formula, symmetry, system, functional, result, observed
Zn2BeO3, "Cmc2_1, no. 36", -, hybrid DFT (HSE06), computed energy band gap 3.97 eV, -
LiAlSiO4, I-4, no spin, DFT (r2SCAN), volume 11.4 Å³/atom, LiAlSiO4 (Pna21): volume = 11.54 Å³/atom (diffraction)
stannite-type Cu2ZnSiTe4, -, -, r2SCAN+rVV10, elongation ratio of the Wulff shape 1; flatness of the Wulff polyhedron 1.07; proportion of the equilibrium particle surface occupied by the dominant facet type 41 %; mean specific surface energy of the Wulff polyhedron 0.55 J/m2; 5 nm particle formation energy -0.093 eV per atom; sphericity of the Wulff shape 0.955, -
ordered Ge0.5Si0.5O2, "P3_121, no. 152", -, "the study of doping limits (r2SCAN, against HSE06's band edges)", n-type Fermi-level pinning position below the conduction band edge 0.18 eV, -
Hf2GaSi(10-1) surface, "P2_1/m, no. 11", -, DFT (r2SCAN), surface formation energy 1.80 J/m2, -
sodium bromide, "P6_3/mmc, no. 194", -, DFT (r2SCAN), formation enthalpy -1.75 eV per atom, NaBr (Fm-3m): formation enthalpy = -361 kJ/mol (compiled standard enthalpy)
HfRhGe(201) surface, "Pnma, no. 62", -, DFT (r2SCAN), E_vac − EF 4.14 eV, -
K2Pd3Se4, "Fddd, no. 70", -, r2SCAN+rVV10, magnetic moment 0.00 μB/atom, -